Calculated properties

tetragonal Ru4HfTaSi4 in P4/mmm, #123 was studied in BLYP, where its density of states N(E) averaged over approximately E_F ± 0.2 eV equals 0.566 states/eV per atom. Within LDA, cubic perovskite TlMnF3 (+2.25% uniaxial strain along [001], other dimensions held) is found to have a magnetic moment per atom of 0.0 μB per atom. trigonal In2Ga2S3Se in P3m1, #156 was studied in revTPSS (remark: doubtful: it includes the strain energy of another functional's geometry), where its ΔH_f equals -0.5 eV per atom. HfSiC2 in P3m1 was studied in HSE03, where its calculated minimum direct band gap equals 1.774 eV. monoclinic BaTiO3 in Pm, #6 (+1.5% biaxial strain in the (001) plane) was studied in GW (G₀W₀@PBE), where its calculated minimum direct band gap equals 3.480 eV. Measurements on unstrained BaTiO3 (tetragonal, P4mm) find a smallest direct gap of 3.05 eV (single crystal, 298 K, from k^2 extrapolation, optical absorption edge). trigonal NbCrCN in P3m1, #156 (+1% biaxial strain in the (11-20) plane) was studied in PBEsol, where its density of states N(E) averaged over approximately E_F ± 0.2 eV equals 0.217 states/eV per atom, its E_strained − E_unstrained equals 4.085 meV/atom and its mean in-plane stress σ_∥ (positive = tensile) equals 6.996 GPa. BeAl2P2S in P-6m2 was studied in PBE, where its hole eff. mass (directional harmonic avg.) equals 0.413 m_0. stishovite (SiO2) was studied in PBE+D3(BJ), where its ΔH_f equals -2.7 eV per atom. In experiments on it, the formation enthalpy is -874.4 kJ/mol (stishovite, 298 K). triclinic K2Co2P2O9 in P-1, #2 was studied in PBE+U, where its a-axis length equals 5.101 Å, its b lattice parameter equals 6.407 Å and its lattice parameter c equals 8.148 Å. Within PBE+D3(BJ), In3Sb3Se4Te5 in Cm is found to have a ΔH_f of -0.3 eV per atom. Within LDA, rhombohedral ScBiFe2O6 in R3, #146 (spins ferromagnetic) is found to have an a-axis length of 5.222 Å, a lattice parameter c of 13.40 Å, a ρ_calc of 7.265 g cm⁻³ and an average nearest-neighbour interatomic distance of 1.963 Å. YScInN3 in Cm was studied in PET-OMat-S (machine-learned potential), where its Voigt–Reuss–Hill shear modulus equals 98.77 GPa and its Hill-averaged Young's modulus equals 246.5 GPa. tetragonal PbHfO2S in P4/mmm, #123 (at 3 GPa) was studied in optB86b-vdW, where its calculated VBM–CBM gap equals 1.4 eV. Within PBEsol, rock-salt NaH is found to have a cell volume per atom of 14 Å3/atom. In the lab, it shows a volume of 14.53 Å³/atom (diffraction). tetragonal EuBi3 in P4/mmm, #123 (+0.75% biaxial strain in the (001) plane) was studied in r²SCAN (remark: doubtful: the k-mesh, or the interpolation on it, may be too coarse), where its E_strained − E_unstrained equals 0.505 meV/atom and its mean in-plane stress σ_∥ (positive = tensile) equals 0.203 GPa. Within PBE+U, monoclinic CrNiSiO5 in C2/c, #15 is found to have a magnetic moment per atom of 0.5 μB per atom. Within Stillinger-Weber (force field), ZnS in P63mc (+1% biaxial strain in the (0001) plane) is found to have a cell volume per atom of 20 Å3/atom. In the lab, unstrained ZnS (16-layer polytype, P63mc) shows a volume of 19.78 Å³/atom (diffraction). trigonal YAl5N6 in P3m1, #156 (+4.5% biaxial strain in the (11-20) plane) was studied in LDA, where its calculated minimum direct band gap equals 2.358 eV. tetragonal Hf3ZrO8 in P-4m2, #115 was studied in HSE06@PBE, where its calculated minimum direct band gap equals 6.434 eV. Within PET-OMat-S (machine-learned potential), orthorhombic Pd5Al3 in Pbam, #55 (+1.5% biaxial strain in the (010) plane) is found to have a cell volume per atom of 15 Å3/atom. Within PET-MAD-S 1.6 (machine-learned potential), orthorhombic ScInN2 in Pmmm, #47 is found to have a cell volume per atom of 12 Å3/atom. Within MACE-MPA-0 (machine-learned potential), monoclinic Ag2CoSn in Pm, #6 is found to have a ΔH_f of 0.2 eV per atom. Within PET-MAD-S 1.6 (machine-learned potential), rhombohedral Ga4PAs2Sb in R3m, #160 is found to have a lowest Γ-point phonon frequency excluding acoustic modes (imaginary reported as negative) of 47.55 cm⁻¹. orthorhombic Sn2SSe in Pmm2, #25 (-0.5% uniaxial strain along [010]) was studied in PBEsol (remark: without LO-TO splitting), where its highest-frequency Γ mode without LO–TO splitting equals 106 cm⁻¹. Within MACE-MPA-0 (machine-learned potential), tetragonal LaCo2GeSi in I4mm, #107 (-0.75% biaxial strain in the (110) plane) is found to have an E_strained − E_unstrained of 1.329 meV/atom and a mean in-plane stress σ_∥ (positive = tensile) of -1.731 GPa. Within MACE-MPA-0+D3(BJ) (machine-learned potential), orthorhombic GaB3N3P in Pmm2, #25 is found to have a B_0 of 99 GPa. Within rSCAN, Cu2ClI in P3m1 is found to have a calculated VBM–CBM gap of 1.0 eV. monoclinic CoNi3Ge2Si2 in Pm, #6 (+3% uniaxial strain along [010]) was studied in PBEsol, where its density of states N(E) averaged over approximately E_F ± 0.2 eV equals 0.307 states/eV per atom, its E_strained − E_unstrained equals 1.336 meV/atom and its uniaxial normal stress (compression negative) equals 1.368 GPa. Within Stillinger-Weber (force field), zinc-blende CdS in F-43m, #216 (+0.75% uniaxial strain along [111]) (remark: without LO-TO splitting) is found to have a highest-frequency Γ mode without LO–TO splitting of 382 cm⁻¹. Experimentally, CdS (F-43m) has a highest zone-centre phonon of 246 cm⁻¹ (film, 4.1 nm, 100 K, in situ resonant Raman). monoclinic ScCu4In3O8 in C2/m, #12 (+0.8% biaxial strain in the (001) plane) was studied in PBE (remark: doubtful), where its hole eff. mass (directional harmonic avg.) equals 3.694 m_0. Within PBEsol, cubic Cu2AuBi in F-43m, #216 (remark: without LO-TO splitting) is found to have a highest-frequency Γ mode without LO–TO splitting of 100 cm⁻¹. monoclinic ZrTi3Si4 in P2_1/m, #11 was studied in PET-MAD-S 1.6 (machine-learned potential), where its cell volume per atom equals 16 Å3/atom.